Computed values

calcium pyrovanadate (Ca₂V₂O₇) in No. 2 ((001) in-plane biaxial strain of +2%) was studied in DFT-r2SCAN, where its calculated Eg^dir equals 3.172 eV. Measurements on unstrained Ca2V2O7 (P-1) find a band gap of 2.67 eV (powder, UV-visible absorption edge).
BaSrO4 in Cmmm (-0.5% biaxial strain in the (100) plane) was studied in BEEF-vdW, where its V/N equals 16.1 Å³/atom.
Within PET-OMat-S (machine-learned potential), Cs₃F₂Br in No. 164 ((101̄0) plane strained biaxially by -4.5%, remaining dimensions unchanged) is found to have an elastic strain energy of 18.93 meV per atom and an average in-plane stress (tensile positive) of -2.180 GPa.
La₂Ru₄SiGe₃N₂ in No. 38 was studied in BEEF-vdW, where its ΔHf equals -0.54 eV/atom.
Rh2CuSi2 in P4/mbm was studied in r²SCAN+rVV10, where its V/N equals 13.0 Å³/atom.
Within DFT-r2SCAN, HfIn in P21/m (on the lattice of NbIn) is found to have a near-Fermi-level density of states (DOS, window half-width ≈ 0.2 eV) of 0.755 states/eV per atom, a mean Fermi speed of 3.522 10⁵ m/s, a direction-averaged ωp of 3.985 eV and a direction-averaged ρλ of 12.77 10⁻¹⁶ Ω m².
Zr₃Nb₂MoN₆ in No. 156 was studied in AM05, where its near-Fermi-level density of states (DOS, window half-width ≈ 0.4 eV) equals 0.397 states/eV per atom.
Within MN15-L, Ba₂ZrTiN₄ in No. 99 ((001) in-plane biaxial strain of +2.4%) is found to have a calculated Eg^dir of 1.359 eV.
MgPd₂Au in No. 12 was studied in DFT-HSE06, where its calculated band gap Eg equals 0.00 eV.
Within HSE12, Pd₃Au in No. 139 is found to have a near-Fermi-level density of states (DOS, window half-width ≈ 0.2 eV) of 0.690 states/eV per atom and a mean Fermi speed of 5.006 10⁵ m/s.
NaYIn2Cl6 in R3 was studied in optB88-vdW, where its calculated Eg^dir equals 3.404 eV.
Y3AlO in Pm-3m was studied in HISS, where its V/N equals 20.9 Å³/atom.
CsRbLi₃Br₅ in No. 8 was studied in DFT-r2SCAN, where its ΔHf equals -1.94 eV/atom.
Within DFT-HSE06, LaLuZrGa₂ in No. 22 is found to have a calculated band gap Eg of 0.00 eV.
Within DFT-r2SCAN, Hf₂V₃Rh in No. 166 is found to have a V/N of 16.1 Å³/atom.
Within DFT (LDA), HP3-silicon disulfide is found to have a calculated band gap Eg of 2.63 eV.
Within DFT-HSE06, KAs₄O₆I in No. 191 is found to have a calculated band gap Eg of 3.56 eV.
Within PET-MAD-S 1.6 (machine-learned potential), Y₂PdAl₆ in No. 164 is found to have an arithmetic mean of the Voigt and Reuss shear moduli of 47.95 GPa, a Young's modulus (Voigt–Reuss–Hill average) of 119.7 GPa, a C11 of 148.6 GPa, a C12 of 30.09 GPa, a C13 of 54.62 GPa and a C33 of 136.7 GPa.
InAl3P4 in P-4m2 (at 2 GPa) was studied in DFT-r2SCAN, where its V/N equals 21.2 Å³/atom.
Within MN15-L, Ba₂MoO₄ in No. 139 is found to have a near-Fermi-level density of states (DOS, window half-width ≈ 0.2 eV) of 0.373 states/eV per atom.
Cs₂SrCaI₆ in No. 225 was studied in PET-MAD-S 1.6 (machine-learned potential), where its arithmetic mean of the Voigt and Reuss shear moduli equals 7.34 GPa, its Young's modulus (Voigt–Reuss–Hill average) equals 18.87 GPa, its C11 equals 34.47 GPa, its C12 equals 4.66 GPa, its C44 equals 4.38 GPa and its Poisson's ratio (Voigt–Reuss–Hill average) equals 0.285.
VNO in I41md was studied in MS0, where its reciprocal of the direction-averaged inverse hole effective mass equals 0.359 m_0.
FeGa₂O₄ in No. 164 was studied in vdW-DF2, where its magnetic moment per atom equals 0.60 μB/atom.
SrAl2S2Se2 in Cccm was studied in DFT (LDA), where its reciprocal of the direction-averaged inverse hole effective mass equals 0.724 m_0.
orthorhombic copper germanium selenide ((001) plane strained biaxially by +1%, remaining dimensions unchanged) was studied in DFT-r2SCAN, where its lowest optical-branch frequency at the BZ center (negative for an imaginary mode) equals 54.61 cm^-1.
TaPt₂S₃Se₃ in No. 156 (-2.4% strain along the [11̄00] axis, no transverse cell relaxation) was studied in rVV10, where its near-Fermi-level density of states (DOS, window half-width ≈ 0.2 eV) equals 0.272 states/eV per atom, its elastic strain energy equals 5.650 meV per atom and its uniaxial stress (tension positive) equals -3.664 GPa.
Within PBEsol+D3(BJ), In₃Al₂P₃As₂ in No. 44 (using the In₃Ga₂P₃As₂ cell parameters) is found to have a calculated band gap Eg of 1.15 eV.
Pt4AlGa3 in Im-3m was studied in rSCAN, where its near-Fermi-level density of states (DOS, window half-width ≈ 0.4 eV) equals 0.380 states/eV per atom.
RbGaSbH in No. 156 was studied in SevenNet-0+D3(BJ) (machine-learned potential), where its lowest optical-branch frequency at the BZ center (negative for an imaginary mode) equals 59.22 cm^-1.
BeCd₃S₄ in No. 215 was studied in r²SCAN+D3(BJ)-ATM, where its lowest optical-branch frequency at the BZ center (negative for an imaginary mode) equals 55.43 cm^-1, its ε∞ (isotropic average) equals 5.428, its directionally averaged long-wavelength refractive index equals 2.330 and its double refraction (ne − no) equals 0.000.
delafossite CuGaO2 in R-3m (+1.6% uniaxial strain along [0001]) was studied in DFT-r2SCAN, where its strain averaged over the two transverse directions equals -0.450 %.
Te2O3F2 in P-1 (+1% biaxial strain in the (001) plane) was studied in HSE06+D3(BJ), where its calculated band gap Eg equals 4.79 eV.